Computed values

crystal & symmetry & theory & remark & volume per atom [Å³/atom] & experimental value \\
\hline
RbMnBr3 & P63/mmc & SevenNet-l3i5 (machine-learned potential) & not the ground state & 33 & volume 31.43 Å³/atom (diffraction) \\
monoclinic ZrPbO3 & P21/c & r²SCAN & - & 15 & ZrPbO3 (Pbam): volume 14.27 Å³/atom (100 K, diffraction) \\